Simulation summary

PBE gives NiHfGe in #216 a bulk modulus B of 143 GPa. PBE predicts that ordered In0.6Ga0.2Al0.2Sb in #8 (+3% biaxial strain parallel to (100), zero out-of-plane strain) has a mean nearest-neighbour distance of 2.796 Å, a shortest Ga–X distance (X in the first shell) of 2.726 Å and a longest Ga bond length in the first coordination shell of 2.808 Å. PBE+D3(BJ) predicts that ordered AlSe0.75S0.25 in #156 has a D_calc of 3.292 g/cm^3, a mean nearest-neighbour distance of 2.418 Å, an a-axis lattice constant of 3.684 Å, a cell parameter along the c axis of 16.17 Å and a mean bond length between the Al site and its 4 nearest neighbours of 2.454 Å. LDA predicts that TaMoSe4 in P-6m2 (+1.2% biaxial strain in the (0001) plane) has a V/N of 20.5 Å³/atom. PBE predicts that B5AlN6 in #146 (uniaxial strain ∥ [0001]: +2%) has an a-axis lattice constant of 4.603 Å, a cell parameter along the c axis of 13.31 Å, a D_calc of 3.368 g/cm^3, a mean nearest-neighbour distance of 1.598 Å, a shortest Al–X distance (X in the first shell) of 1.815 Å and a longest Al bond length in the first coordination shell of 1.825 Å. PET-MAD-S 1.6 (machine-learned potential) predicts that ordered Sn0.2Si0.8C in #160 has a lowest zone-centre optic mode frequency (negative when imaginary) of 102.9 cm^-1. rev-vdW-DF2 predicts that BiAgNCl in #160 has a V/N of 19.6 Å³/atom. LDA gives h-FeYO3 in #194 (biaxially strained by +1.5% in the (0001) plane) (remark: not the ground state; doubtful) a V/N of 11.8 Å³/atom. As measured, unstrained FeYO3 (Pnma) has a volume of 11.19 Å³/atom (diffraction). MACE-MPA-0 (machine-learned potential) predicts that ordered Mg0.125Cd0.375Zn0.5O in #6 has a bulk modulus B of 107 GPa. LDA predicts that AlCuLa2 in #123 (uniaxial strain ∥ [001]: -0.5%) has an average DOS within approximately ±0.2 eV of the Fermi level of 0.882 states/eV per atom and an average band velocity magnitude at E_F of 3.209 10⁵ m/s. MACE-MPA-0 (machine-learned potential) gives SbAs in #11 (remark: doubtful: it relaxed to a cell whose proportions differ from the given one's by over 8%) an energy relative to the ordered R3m structure of 47.22 meV/atom. rSCAN predicts that K2TeBr3I3 in #160 has a computed smallest valence-to-conduction band gap at the same k-point of 1.964 eV. PBEsol gives a sheet of MoSeTe an EA of 3.68 eV. PBEsol predicts that Ruddlesden-Popper MoSr2O4 (under 4 GPa) has an a-axis lattice constant of 3.850 Å, a cell parameter along the c axis of 12.72 Å, a D_calc of 5.907 g/cm^3, a mean nearest-neighbour distance of 2.100 Å, a shortest O–X distance (X in the first shell) of 1.925 Å and a longest O bond length in the first coordination shell of 2.088 Å. Experiment gives MoSr2O4 (K2MgF4 type, I4/mmm) at ambient pressure a = 3.92, c = 12.84 Å. PET-OMat-S (machine-learned potential) gives fluorite-type Ga2Pt an E_form of -0.57 eV per atom. SevenNet-0 (machine-learned potential) gives Ti3CaBa2O9 in #123 a V/N of 12.7 Å³/atom. r2SCAN+D3(BJ)-ATM predicts that P4O3S3 in C2 has a m_e* of 0.67 m_e. PBE predicts that Zr2LaNaO6 in #225 (remark: doubtful: it includes the strain energy of another functional's geometry) has an E_form of -3.12 eV per atom. AM05 gives InAl5Sb6 in P31m (+2.4% biaxial strain in the (10-10) plane) a hole conductivity effective mass (directional harmonic mean) of 0.136 m_e, a total energy per atom referenced to zero strain of 11.30 meV/atom and a mean biaxial stress (tension positive) of 2.411 GPa. SevenNet-0 (machine-learned potential) predicts that ilmenite TiCdO3 in #148 has a V/N of 12.3 Å³/atom. Measurements on it find a volume of 11.85 Å³/atom (diffraction). AM05 predicts that B3 ZnO has a V/N of 11.8 Å³/atom. Experiment gives ZnO (P63mc) a volume of 11.80 Å³/atom (diffraction). PBEsol predicts that Hg2SeTe in P3m1 (-2.4% uniaxial strain along [11-20]) has a total energy per atom referenced to zero strain of 2.062 meV/atom and a σ (uniaxial, tension positive) of -0.869 GPa. PBE gives CuIr2 in #140 (remark: doubtful: it includes the strain energy of another functional's geometry) an E_form of 0.43 eV per atom. PBEsol predicts that HfGeO4 in #88 (biaxially strained by +3% in the (001) plane) has a mean biaxial stress (tension positive) of 13.46 GPa.